## Ga1 K1 S1 Te1 (R3m, rhombohedral)
PET-MAD-S 1.6+D3(BJ) (machine-learned potential) results
remark: without LO-TO splitting
top zone-centre optical mode: 474 cm⁻¹

## ordered Cs0.5K0.5Cl (R-3m, rhombohedral), -0.5% (0001) biaxial strain
DFT (PBEsol) results
remark: without LO-TO splitting
top zone-centre optical mode: 144 cm⁻¹

## TiWAl6 (P4/mmm)
EAM (force field) results
remark: doubtful: it relaxed to a cell whose proportions differ from the given one's by over 8%; without LO-TO splitting
top zone-centre optical mode: 286 cm⁻¹

## ordered Si0.5Ge0.25Sn0.25 (P3m1, trigonal)
r2SCAN meta-GGA results
remark: without LO-TO splitting
top zone-centre optical mode: 454 cm⁻¹

## TiSi (Cmmm), -1% uniaxial strain along [100]
DFT-LDA results
remark: without LO-TO splitting
top zone-centre optical mode: 371 cm⁻¹

## Co2 Fe3 Ti1 (Cmmm, orthorhombic)
EAM (force field) results
remark: without LO-TO splitting
top zone-centre optical mode: 375 cm⁻¹

## RuCoNiSi6 (P3m1)
PET-OMat-S (machine-learned potential) results
remark: without LO-TO splitting
top zone-centre optical mode: 361 cm⁻¹

## Cu1 Mg1 (Pm-3m, cubic)
r2SCAN meta-GGA results
remark: without LO-TO splitting
top zone-centre optical mode: 242 cm⁻¹

## Ni1 Se1 (P6_3mc, hexagonal)
PET-OMAD-S (machine-learned potential) results
remark: without LO-TO splitting
top zone-centre optical mode: 280 cm⁻¹

## C1 Hf1 Si1 V1 (R3m, rhombohedral)
PET-OMat-S (machine-learned potential) results
remark: without LO-TO splitting
top zone-centre optical mode: 624 cm⁻¹

## SnGe2SiO8 (Pm)
rigid-ion Morse (force field) results
remark: without LO-TO splitting
top zone-centre optical mode: 957 cm⁻¹

## LuCuNCl (P3m1)
PET-OMat-S (machine-learned potential) results
remark: without LO-TO splitting
top zone-centre optical mode: 618 cm⁻¹

## ordered YSc2.5In0.5N4 (P4/mmm, tetragonal)
DFT (PBEsol) results
remark: without LO-TO splitting
top zone-centre optical mode: 626 cm⁻¹

## C5 Pb1 Si4 (R3m, rhombohedral)
PET-OMat-S (machine-learned potential) results
remark: without LO-TO splitting
top zone-centre optical mode: 903 cm⁻¹

## Ag2ScAlO4 (P-3m1)
DFT (PBE) results
remark: without LO-TO splitting
top zone-centre optical mode: 685 cm⁻¹

## As2 In3 P1 (P3m1, trigonal), uniaxially strained by -1% along [0001]
GFN1-xTB (tight binding) results
remark: without LO-TO splitting
top zone-centre optical mode: 335 cm⁻¹

## Bi2 Ca1 Mg2 (P-3m1, trigonal)
DFT (PBEsol) results
remark: without LO-TO splitting
top zone-centre optical mode: 235 cm⁻¹

## α-GaN, uniaxially strained by +1.5% along [11-20]
Tersoff (force field) results
remark: without LO-TO splitting
top zone-centre optical mode: 782 cm⁻¹
experiment: unstrained GaN (P63mc): highest zone-centre phonon = 692 cm⁻¹ (300 K, inelastic x-ray scattering)

## S2 Ta1, atomically thin sheet, biaxial strain ε∥ = +2%
DFT (PBE) results
remark: without LO-TO splitting
top zone-centre optical mode: 380 cm⁻¹

## Ga1 In2 Lu1 O6 (R3, rhombohedral)
MACE-MPA-0 (machine-learned potential) results
remark: without LO-TO splitting
top zone-centre optical mode: 605 cm⁻¹

## tetragonal BiOBr, uniaxial strain ∥ [100]: +1.5%, transverse dimensions constant
MACE-MPA-0+D3(BJ) (machine-learned potential) results
remark: without LO-TO splitting
top zone-centre optical mode: 465 cm⁻¹

## ordered Ta0.25Nb0.75N (Pmm2, orthorhombic), +1.5% (001) biaxial strain
PET-OMat-S (machine-learned potential) results
remark: without LO-TO splitting
top zone-centre optical mode: 623 cm⁻¹

## NiBrI, sheet, on the lattice of NiClI
WC results
remark: without LO-TO splitting
top zone-centre optical mode: 203 cm⁻¹

## Lu1 Na1 S1 Se1 (I4_1md, tetragonal), uniaxially strained by +1% along [110]
DFT (PBE) results
remark: without LO-TO splitting
top zone-centre optical mode: 253 cm⁻¹

## C2Si (P3m1)
CHGNet 0.3.0 (machine-learned potential) results
remark: without LO-TO splitting
top zone-centre optical mode: 1000 cm⁻¹

## La1 O3 Y1 (P3m1, trigonal)
DFT (PBEsol) results
remark: without LO-TO splitting
top zone-centre optical mode: 492 cm⁻¹

## Ge1 O8 Zr3 (C2/m, monoclinic)
MACE-MPA-0+D3(BJ) (machine-learned potential) results
remark: without LO-TO splitting
top zone-centre optical mode: 754 cm⁻¹

## Al1 Cl3, atomically thin sheet, biaxial strain ε∥ = -1%
PET-MAD-S 1.6+D3(BJ) (machine-learned potential) results
remark: without LO-TO splitting
top zone-centre optical mode: 497 cm⁻¹

## Mo1 Nb1 P4 Ta2 (Pmm2, orthorhombic)
PET-OMAD-S (machine-learned potential) results
remark: without LO-TO splitting
top zone-centre optical mode: 409 cm⁻¹

## 2H-SnS2 (P-3m1, trigonal), -3.6% (0001) biaxial strain
PBE+D3(BJ) results
remark: without LO-TO splitting
top zone-centre optical mode: 361 cm⁻¹
experiment: unstrained SnS2 (P-3m1): highest zone-centre phonon = 339 cm⁻¹ (single crystal, room-temperature far-infrared reflectivity)

## Ga2AlSbAs2 (P3m1)
DFT (PBEsol) results
remark: without LO-TO splitting
top zone-centre optical mode: 364 cm⁻¹

## O4 Si1 Ti1 (I4_1md, tetragonal)
MACE-MPA-0+D3(BJ) (machine-learned potential) results
remark: without LO-TO splitting
top zone-centre optical mode: 881 cm⁻¹